DFT results

- CrFeB₄ (P6̄m2, No. 187), -2% strain applied along the [11̄00] axis: PET-OMat-S (machine-learned potential) mean atomic volume 7.8 A^3/atom
- HfZrO4 (Pmmn), -1.6% uniaxial strain along [100]: SevenNet-l3i5 (machine-learned potential) mean atomic volume 11.5 A^3/atom
- monoclinic LaTaO₄, +1% strain applied along the [010] axis: LDA calculated minimum direct band gap 3.519 eV
- GaInPSb (Pmm2, No. 25), (001) biaxial strain, ε = +2%: PBE E(ε) − E(0) 5.236 meV/atom, mean in-plane stress σ∥ (positive = tensile) 1.489 GPa
- CdBiS₂Cl (Pnma, No. 62), (100) biaxial strain, ε = -3%: HSE06@PBE calculated electronic band gap 3.04 eV
- Pt₄SiGe₅ (Imm2, No. 44): LAK (remark: doubtful: it includes the strain energy of another functional's geometry) formation energy per atom -0.10 eV atom⁻¹
- GaB₅N₆ (P6̄2m, No. 189), (112̄0) biaxial strain, ε = -2.4%: rev-vdW-DF2 (remark: doubtful) conduction-band effective mass 0.71 m_0
- LuYO3 (P3m1): MACE-MPA-0+D3(BJ) (machine-learned potential) elastic stiffness coefficient c44 91.31 GPa, VRH Poisson's ratio 0.343, polycrystalline longitudinal elastic wave velocity vl 5.467 km/s, polycrystalline shear wave velocity 2.670 km/s, θD^el 379.7 K
- 2H-AlP: WC θD^el 525.5 K [experimental value: AlP (F-43m): Debye temperature = 687 K (300 K)]
- Ge₃Sn₃N₈ (P6̄, No. 174): PBEsol conduction-band effective mass 0.16 m_0
- YPt₅ (P6/mmm, No. 191): PBE D(E) averaged from about 0.2 eV below to about 0.2 eV above EF 0.679 states/eV per atom
- CaCd2Sb2 (P-3m1): PBE+D3 mean atomic volume 28.5 A^3/atom [experimental value: volume = 28.44 Å³/atom (diffraction)]
- LaSc₂BO₆ (R32, No. 155): vdW-DF-C09 (remark: doubtful: it includes the strain energy of another functional's geometry) formation energy per atom -3.26 eV atom⁻¹
- ThTi2O6 (C2/c), -0.5% uniaxial strain along [010]: PBEsol mean atomic volume 11.9 A^3/atom [experimental value: unstrained ThTi2O6 (C2/c): volume = 12.07 Å³/atom (diffraction)]
- SnPtSe₄, freestanding sheet, strained +0.5% along both in-plane axes: r2SCAN (remark: without LO-TO splitting) highest phonon wavenumber at q = 0 (without LO–TO splitting) 235 cm^-1
- LiPd₄CuAl₂ (R3̄m, No. 166): PBEsol mean atomic volume 13.3 A^3/atom
- Sn₃ZnO₄, freestanding sheet: PBEsol calculated electronic band gap 2.54 eV
- Ge4Si5C3 (P3m1), at 2 GPa: r2SCAN+D3(BJ) lattice constant a 3.612 Å, cell parameter along the c axis 17.50 Å, calculated density 3.922 g/cm³, nearest-neighbor distance averaged over all atoms 2.079 Å, minimum first-shell distance around Ge 1.984 Å, longest center-to-vertex distance in the Ge coordination polyhedron 2.390 Å
- Ba₂MnFeO₆ (P4/mmm, No. 123): PBEsol formation energy per atom -2.16 eV atom⁻¹
- Cd₇ZnSe₈ (P3m1, No. 156): HSE06@PBE calculated electronic band gap 1.39 eV
- grattarolaite (Fe₃PO₇): r2SCAN (remark: not the ground state) lowest optical phonon frequency at Γ (imaginary shown as negative) 52.44 cm^-1
- Co₂GeSi₂ (I4/mmm, No. 139): MACE-MPA-0 (machine-learned potential) formation energy per atom -0.11 eV atom⁻¹
- Ba₂FeTaO₆ (P4/mmm, No. 123): LAK (remark: not the ground state) D(E) averaged from about 0.2 eV below to about 0.2 eV above EF 0.095 states/eV per atom, spin polarisation of the electronic states near the Fermi level -57.92 %, maximum spin magnetic moment on a single atom 4.089 μ_B
- Ga₂AlN₃ (P3̄m1, No. 164), at 8 GPa: r2SCAN calculated minimum direct band gap 3.487 eV [experimental value: Ga2AlN3 (alloy, P63mc): band gap = 4.09 eV (film, photoluminescence peak)]
- SnGe (P6₃mc, No. 186): PBEsol D(E) averaged from about 0.2 eV below to about 0.2 eV above EF 0.043 states/eV per atom, Voigt–Reuss–Hill shear modulus 31.64 GPa, Young's modulus E in the Hill approximation 79.18 GPa, total-energy difference E − E_P3m1 -35.57 meV/atom, VRH Poisson's ratio 0.251, Vickers hardness predicted by an empirical model 4.778 GPa
- IrPtSi₂ (P2₁/m, No. 11), (001) plane strained biaxially by -3.6%, remaining dimensions unchanged: PET-OMat-S (machine-learned potential) E(ε) − E(0) 63.48 meV/atom, mean in-plane stress σ∥ (positive = tensile) -20.58 GPa
- Zn₂SeTe, freestanding sheet: PBE (remark: doubtful: it includes the strain energy of another functional's geometry) formation energy per atom -0.25 eV atom⁻¹
- Na₂CoAlO₄ (C2/m, No. 12), -2.4% strain applied along the [001] axis: PBEsol mean atomic volume 9.2 A^3/atom
- TaSi5C6 (P3m1): PBE D(E) averaged from about 0.4 eV below to about 0.4 eV above EF 0.212 states/eV per atom
- tetragonal WSi₂, (001) biaxial strain, ε = -3.6%: PET-MAD-S 1.6 (machine-learned potential) (remark: without LO-TO splitting) highest phonon wavenumber at q = 0 (without LO–TO splitting) 467 cm^-1 [experimental value: WSi2 (I4/mmm): highest zone-centre phonon = 450 cm⁻¹ (film, Raman scattering)]
- cubic TiS2 (Fd-3m): HSE06 calculated electronic band gap 0.22 eV [experimental value: TiS2 (1T, P-3m1): band gap = 0.17 eV]
- Cd₂SeTe (P3m1, No. 156), (0001) biaxial strain, ε = -0.8%: PET-OMat-S (machine-learned potential) mean atomic volume 32.8 A^3/atom